DFT results

Compound & Symmetry & Case & Functional & Remark & Result & observed \\
\hline
orthorhombic SrPd$_2$In & Pmmn & - & SevenNet-l3i5 (machine-learned potential) & - & Hill shear modulus 16.52 GPa; aggregate Young's modulus Y (VRH) 44.23 GPa; relative total energy (P63/mmc phase taken as zero) -4.19 meV/atom; VRH Poisson's ratio 0.339; longitudinal acoustic velocity (polycrystalline average) 3.070 km s⁻¹; transverse elastic wave velocity in the polycrystal 1.515 km s⁻¹ & - \\
rhombohedral scandium orthoaluminate (ScAlO$_3$) & R$\bar{3}$ & - & MACE-MPA-0 (machine-learned potential) & - & Hill shear modulus 96.32 GPa; aggregate Young's modulus Y (VRH) 239.6 GPa; C11 366.4 GPa; C12 155.2 GPa; C13 59.88 GPa; C33 209.9 GPa & ScAlO3 (perovskite, Pnma): shear modulus 140 GPa (isotropic aggregate value) \\
tetragonal UCu$_2$Si$_2$ & I4/mmm & - & PET-OMat-S (machine-learned potential) & - & Hill shear modulus 68.24 GPa; aggregate Young's modulus Y (VRH) 172.2 GPa; VRH Poisson's ratio 0.262; longitudinal acoustic velocity (polycrystalline average) 4.859 km s⁻¹; transverse elastic wave velocity in the polycrystal 2.760 km s⁻¹; Debye temperature from elastic constants 365.5 K & - \\
tetragonal CdZnSe$_2$ & P4/mmm & - & PET-OMAD-S (machine-learned potential) & - & Hill shear modulus 32.74 GPa; aggregate Young's modulus Y (VRH) 84.87 GPa; C11 111.3 GPa; C12 56.02 GPa; C13 40.40 GPa; C33 128.0 GPa & - \\
trigonal Fe$_3$Al$_2$Sn & P$\bar{3}$m1 & - & PET-OMat-S (machine-learned potential) & - & Hill shear modulus 79.66 GPa; aggregate Young's modulus Y (VRH) 204.0 GPa; C11 275.8 GPa; C12 102.9 GPa; C13 89.59 GPa; C33 278.4 GPa & - \\
monoclinic W$_5$Al & C2/m & - & PET-OMat-S (machine-learned potential) & - & Hill shear modulus 101.8 GPa; aggregate Young's modulus Y (VRH) 269.1 GPa; VRH Poisson's ratio 0.322; longitudinal acoustic velocity (polycrystalline average) 4.860 km s⁻¹; transverse elastic wave velocity in the polycrystal 2.492 km s⁻¹; Debye temperature from elastic constants 330.0 K & - \\
triclinic Zn$_3$STe$_2$ & P1 & - & Stillinger-Weber (force field) & doubtful: it relaxed to a cell whose proportions differ from the given one's by over 8% & Hill shear modulus 25.49 GPa; aggregate Young's modulus Y (VRH) 71.16 GPa; maximum zone-centre vibrational frequency of the computational cell 399.0 1/cm; relative energy vs. C222 ordering -11.67 meV/atom; VRH Poisson's ratio 0.396; longitudinal acoustic velocity (polycrystalline average) 5.162 km s⁻¹ & - \\
CaMg5GaSn & C2/c & - & PET-MAD-S 1.6 (machine-learned potential) & - & Hill shear modulus 25.68 GPa; aggregate Young's modulus Y (VRH) 63.51 GPa; VRH Poisson's ratio 0.236; longitudinal acoustic velocity (polycrystalline average) 4.989 km s⁻¹; transverse elastic wave velocity in the polycrystal 2.931 km s⁻¹; Debye temperature from elastic constants 333.9 K & - \\
rhombohedral COSe & R3m & - & r2SCAN+D3(BJ) & - & Hill shear modulus 4.19 GPa; aggregate Young's modulus Y (VRH) 10.43 GPa; C11 10.50 GPa; C12 3.95 GPa; C13 1.19 GPa & - \\
LiBa4Ta3O12 & Im-3m & - & SevenNet-0 (machine-learned potential) & - & Hill shear modulus 78.22 GPa; aggregate Young's modulus Y (VRH) 194.9 GPa; C11 225.4 GPa; C12 78.82 GPa; C44 81.68 GPa; VRH Poisson's ratio 0.246 & - \\
hexagonal V$_4$C$_2$InSn & P$\bar{6}$m2 & fixed V$_4$C$_2$SnGe cell & MACE-MPA-0 (machine-learned potential) & - & Hill shear modulus 93.79 GPa; aggregate Young's modulus Y (VRH) 245.8 GPa; C11 348.1 GPa; C12 153.5 GPa; C13 155.5 GPa; C33 318.6 GPa & - \\
Zr2N2Te & Immm & - & DFT-PBEsol & - & Hill shear modulus 47.99 GPa; aggregate Young's modulus Y (VRH) 126.6 GPa; median energy of optical transitions 3.689 eV; VRH Poisson's ratio 0.320; longitudinal acoustic velocity (polycrystalline average) 5.568 km s⁻¹ & - \\
tetragonal Ba$_2$GaNbO$_6$ & P4/mmm & - & MACE-MPA-0 (machine-learned potential) & - & Hill shear modulus 80.20 GPa; aggregate Young's modulus Y (VRH) 201.0 GPa; C11 259.2 GPa; C12 88.10 GPa; C13 90.49 GPa; C33 181.1 GPa & - \\
tetragonal Ag$_2$TlO$_4$ & I4$_1$/a & - & MACE-MPA-0 (machine-learned potential) & - & Hill shear modulus 29.72 GPa; aggregate Young's modulus Y (VRH) 80.86 GPa; C11 160.4 GPa; C12 85.20 GPa; C13 65.95 GPa; C33 125.9 GPa & - \\
tetragonal In$_2$PAs & P$\bar{4}$m2 & - & DFT-r2SCAN & - & Hill shear modulus 31.73 GPa; aggregate Young's modulus Y (VRH) 81.53 GPa; relative total energy (P3m1 phase taken as zero) -6.99 meV/atom; VRH Poisson's ratio 0.285; empirically predicted hardness H$_V$ 4.792 GPa & - \\
tetragonal Ta$_3$Bi$_4$ & I4/mmm & - & MACE-MPA-0 (machine-learned potential) & - & Hill shear modulus 9.91 GPa; aggregate Young's modulus Y (VRH) 26.32 GPa; C11 82.15 GPa; C12 46.57 GPa; C13 12.32 GPa; C33 15.46 GPa & - \\
orthorhombic CuAgSb$_2$Se$_4$ & Pmn2$_1$ & - & MACE-MPA-0 (machine-learned potential) & - & Hill shear modulus 12.36 GPa; aggregate Young's modulus Y (VRH) 32.69 GPa; VRH Poisson's ratio 0.322; longitudinal acoustic velocity (polycrystalline average) 2.863 km s⁻¹; transverse elastic wave velocity in the polycrystal 1.466 km s⁻¹; Debye temperature from elastic constants 164.2 K & - \\
GeTe & P63/mmc & - & PET-MAD-S 1.6 (machine-learned potential) & - & Hill shear modulus 37.43 GPa; aggregate Young's modulus Y (VRH) 88.99 GPa; C11 80.84 GPa; C12 26.84 GPa; C13 31.03 GPa; C33 90.57 GPa & GeTe (R3m): shear modulus 23.4 GPa (ultrasonic pulse-echo time of flight), Young's modulus 50.9 GPa (resonant ultrasound spectroscopy at room temperature) \\
CsIrS2 & R3m & - & MACE-MPA-0 (machine-learned potential) & - & Hill shear modulus 37.62 GPa; aggregate Young's modulus Y (VRH) 95.32 GPa; C11 137.4 GPa; C12 46.62 GPa; C13 33.34 GPa; C33 116.2 GPa & - \\
cubic NiAlSn & F$\bar{4}$3m & fixed NiAlGe cell & DFT-PBEsol & doubtful: differences from other cells or methods may come from unequal k-meshes, smearings or other settings & Hill shear modulus 67.00 GPa; aggregate Young's modulus Y (VRH) 182.9 GPa; C11 326.3 GPa; C12 175.7 GPa; C44 61.99 GPa & - \\
rhombohedral Ag$_3$NbS$_3$Te & R3m & - & PET-MAD-S 1.6 (machine-learned potential) & - & Hill shear modulus 10.08 GPa; aggregate Young's modulus Y (VRH) 25.76 GPa; C11 39.97 GPa; C12 14.22 GPa; C13 13.46 GPa; C33 21.14 GPa & - \\
monoclinic dibismuth tetroxide (BiO$_2$) & C2/c & - & DFT (LDA) & - & Hill shear modulus 53.73 GPa; aggregate Young's modulus Y (VRH) 140.9 GPa; VRH Poisson's ratio 0.311; longitudinal acoustic velocity (polycrystalline average) 4.537 km s⁻¹; transverse elastic wave velocity in the polycrystal 2.374 km s⁻¹ & - \\
cubic CaPd$_3$B & Pm$\bar{3}$m & - & PET-OMat-S (machine-learned potential) & - & Hill shear modulus 15.04 GPa; aggregate Young's modulus Y (VRH) 43.25 GPa; C11 180.1 GPa; C12 85.55 GPa; C44 5.19 GPa; VRH Poisson's ratio 0.438 & - \\
orthorhombic SnHg$_3$Se$_2$Te$_2$ & Cmm2 & - & PET-MAD-S 1.6+D3(BJ) (machine-learned potential) & - & Hill shear modulus 11.82 GPa; aggregate Young's modulus Y (VRH) 31.58 GPa; VRH Poisson's ratio 0.336; longitudinal acoustic velocity (polycrystalline average) 2.510 km s⁻¹; transverse elastic wave velocity in the polycrystal 1.248 km s⁻¹; Debye temperature from elastic constants 132.7 K & - \\
Hf5Mn4Ru & P4/mmm & - & MACE-MPA-0 (machine-learned potential) & - & Hill shear modulus 81.87 GPa; aggregate Young's modulus Y (VRH) 205.5 GPa; C11 272.9 GPa; C12 75.54 GPa; C13 74.62 GPa; C33 263.8 GPa & - \\
monoclinic LiAgHgSiS$_4$ & Pc & - & SevenNet-l3i5 (machine-learned potential) & - & Hill shear modulus 14.48 GPa; aggregate Young's modulus Y (VRH) 38.92 GPa; VRH Poisson's ratio 0.344; longitudinal acoustic velocity (polycrystalline average) 3.722 km s⁻¹; transverse elastic wave velocity in the polycrystal 1.815 km s⁻¹; Debye temperature from elastic constants 215.7 K & - \\
orthorhombic Co$_5$Ni & Cmmm & - & SevenNet-0 (machine-learned potential) & - & Hill shear modulus 60.73 GPa; aggregate Young's modulus Y (VRH) 160.7 GPa; VRH Poisson's ratio 0.323; longitudinal acoustic velocity (polycrystalline average) 5.090 km s⁻¹; transverse elastic wave velocity in the polycrystal 2.603 km s⁻¹; Debye temperature from elastic constants 391.4 K & - \\
hexagonal lithium iodide (LiI) & P6$_3$/mmc & - & vdW-DF2 & - & Hill shear modulus 8.39 GPa; aggregate Young's modulus Y (VRH) 22.03 GPa; VRH Poisson's ratio 0.313; longitudinal acoustic velocity (polycrystalline average) 2.833 km s⁻¹; transverse elastic wave velocity in the polycrystal 1.479 km s⁻¹ & LiI (Fm-3m): longitudinal speed of sound 2.846 km/s (isotropic speed), transverse speed of sound 1.608 km/s (isotropic speed); LiI (NaCl structure, Fm-3m): Young's modulus 27.45 GPa (polycrystal, 298 K, Voigt-Reuss-Hill average of single-crystal constants, from single-crystal elastic constants); LiI (rock salt, Fm-3m): shear modulus 10.89 GPa (single crystal, 295 K, Hill average of single-crystal constants, ultrasonic pulse), Poisson's ratio 0.261 (single crystal, 295 K, Hill average of single-crystal constants, ultrasonic pulse) \\
triclinic Pb$_2$Te$_3$ & P1 & - & SevenNet-l3i5 (machine-learned potential) & - & Hill shear modulus 7.72 GPa; aggregate Young's modulus Y (VRH) 20.21 GPa; VRH Poisson's ratio 0.308; longitudinal acoustic velocity (polycrystalline average) 1.938 km s⁻¹; transverse elastic wave velocity in the polycrystal 1.020 km s⁻¹; Debye temperature from elastic constants 103.2 K & - \\
tetragonal Mn$_2$GeSe$_4$ & I$\bar{4}$2m & - & MACE-MPA-0 (machine-learned potential) & - & Hill shear modulus 10.45 GPa; aggregate Young's modulus Y (VRH) 27.07 GPa; VRH Poisson's ratio 0.295; longitudinal acoustic velocity (polycrystalline average) 2.828 km s⁻¹; transverse elastic wave velocity in the polycrystal 1.526 km s⁻¹; Debye temperature from elastic constants 170.4 K & - \\
Li2HgGeS2Se2 & Fmm2 & on the lattice of Li2HgSiS2Se2 & PET-MAD-S 1.6 (machine-learned potential) & - & Hill shear modulus 18.37 GPa; aggregate Young's modulus Y (VRH) 48.37 GPa; VRH Poisson's ratio 0.317; longitudinal acoustic velocity (polycrystalline average) 3.803 km s⁻¹; transverse elastic wave velocity in the polycrystal 1.970 km s⁻¹; Debye temperature from elastic constants 233.2 K & - \\
NiAs-type baria & P6$_3$/mmc & - & DFT (LDA) & - & Hill shear modulus 33.66 GPa; aggregate Young's modulus Y (VRH) 89.00 GPa; C11 124.5 GPa; C12 72.59 GPa; C13 44.16 GPa & BaO (Fm-3m): shear modulus 36 GPa (298 K) \\